Calculated properties

HSE06@PBE predicts that NaLiTa<sub>2</sub>O<sub>6</sub> [R32] has a theoretical band gap of 4.88 eV.

PBE gives cubic perovskite RbMnF3 [Pm-3m] a theoretical band gap of 2.89 eV.

PBEsol predicts that an isolated sheet of CAsH<sub>6</sub>F has a theoretical band gap of 4.18 eV.

PBE predicts that cadmium gallium selenide (CdGa<sub>2</sub>Se<sub>4</sub>) [I-4] (fixed CdGa<sub>2</sub>S<sub>4</sub> cell) has a theoretical band gap of 1.47 eV. Measurements on unstrained CdGa2Se4 (I-4) find a band gap of 2.43 eV.

PBEsol gives B<sub>2</sub>NP [R3m] (remark: doubtful: the gap is so narrow that the bands may be crossed or inverted) a theoretical band gap of 0.06 eV.

r2SCAN predicts that AgCuCr2Se4 [Cm] has a theoretical band gap of 0.27 eV.

PBEsol gives rock-salt scandium nitride [Fm-3m] (ε_[001] = +0.5%, uniaxial) a theoretical band gap of 0.00 eV. Experiment gives unstrained ScN (Fm-3m) a band gap of 0.9 eV.

PBE gives Li<sub>4</sub>YTaO<sub>6</sub> [C2] (ε_[100] = +1.6%, uniaxial) a theoretical band gap of 4.10 eV.

r2SCAN gives B2NSb [Cmm2] a theoretical band gap of 0.00 eV.

PBE predicts that SnAl<sub>6</sub> [C2/m] has a theoretical band gap of 0.00 eV.

PBE gives VW<sub>2</sub>CN<sub>2</sub> [Amm2] a theoretical band gap of 0.00 eV.

PBE gives Pb<sub>3</sub>S<sub>2</sub>Te [I4/mmm] a theoretical band gap of 0.32 eV.

LDA gives yttrium orthoaluminate (YAlO<sub>3</sub>) [Imma] a theoretical band gap of 4.26 eV.

HSE06@PBE predicts that MgZnO2 [P3m1] (+3% biaxial strain in the (11-20) plane, other dimensions held) has a theoretical band gap of 3.31 eV. In the lab, Mg0.5Zn0.5O (alloy) shows a band gap of 4.5 eV (film, metastable solid solution).

rev-vdW-DF2 predicts that CdAsTe3 [C2/m] has a theoretical band gap of 0.00 eV.

PBEsol gives SnZnO2 [R3m] a theoretical band gap of 0.19 eV.

GW (G₀W₀@PBE) gives Sc<sub>2</sub>InN<sub>3</sub> [P-3m1] ((0001) biaxial strain, ε = +2.4%) a theoretical band gap of 2.08 eV.

PBE gives ordered PbSe<sub>0.5</sub>Te<sub>0.5</sub> [P-4m2] a theoretical band gap of 0.42 eV. When PbSe0.5Te0.5 (alloy, Fm-3m) is measured, the band gap is 0.3 eV (300 K, optical gap).

GW (G₀W₀@PBE) gives ordered InP<sub>0.5</sub>As<sub>0.5</sub> [P3m1] a theoretical band gap of 0.59 eV.

HSE06@PBE predicts that Bi4Te3SSe2 [Pm] (-1% uniaxial strain along [001]) has a theoretical band gap of 0.86 eV.

rev-vdW-DF2 gives PbSiGe<sub>2</sub> [P-4m2] ((001) biaxial strain, ε = +0.5%) a theoretical band gap of 0.00 eV.

MS2 predicts that wurtzite Si<sub>0.5</sub>Ge<sub>0.5</sub> has a theoretical band gap of 0.81 eV. In experiments on Si0.5Ge0.5 (alloy, amorphous), the optical gap is 1.45 eV (film, hydrogenated a-Si,Ge:H, about 50 at.% Ge, glow discharge, Tauc plot).

PBEsol predicts that SnGeBi<sub>4</sub>Te<sub>8</sub> [C2/m] ((001) biaxial strain, ε = -1.5%) has a theoretical band gap of 0.00 eV.

r2SCAN gives Al<sub>3</sub>P<sub>2</sub>As [Imm2] (+2% uniaxial deformation along [001], cell otherwise fixed) a theoretical band gap of 1.77 eV.

HSE03 gives SrPbTi<sub>2</sub>O<sub>6</sub> [P4/mmm] ((001) biaxial strain, ε = +1%) a theoretical band gap of 3.08 eV. When Pb0.5Sr0.5TiO3 (alloy) is measured, the optical gap is 3.55 eV (film).

PBE0 predicts that ordered WS<sub>1.5</sub>Se<sub>0.5</sub> [Cm] ((100) biaxial strain, ε = +1%) has a theoretical band gap of 1.98 eV.

PBE0@PBE predicts that tin dioxide (SnO<sub>2</sub>) [Cc] has a theoretical band gap of 4.51 eV. As measured, SnO2 (P42/mnm) has a band gap of 3.6 eV (bulk).

LAK predicts that barium nickel fluoride (BaNiF<sub>4</sub>) [Cmc2<sub>1</sub>] (ε_[100] = +0.75%, uniaxial) has a theoretical band gap of 3.04 eV.

HSE06 gives rock-salt silver bromide ((111) biaxial strain, ε = -1%) a theoretical band gap of 2.00 eV. As measured, unstrained AgBr (Fm-3m) has a band gap of 2.69 eV (4.2 K, optical absorption).

PBE gives ordered Al<sub>0.25</sub>In<sub>0.75</sub>As [P-43m] (fixed AlIn<sub>3</sub>P<sub>4</sub> cell) a theoretical band gap of 0.71 eV.

GFN1-xTB (tight binding) predicts that Mo2SSe3 [P3m1] (+3% biaxial strain in the (0001) plane) (remark: doubtful: it relaxed to a cell whose proportions differ from the given one's by over 8%) has a theoretical band gap of 0.48 eV.

GW (G₀W₀@PBE) predicts that zinc silicon nitride (ZnSiN<sub>2</sub>) [R3m] has a theoretical band gap of 1.97 eV.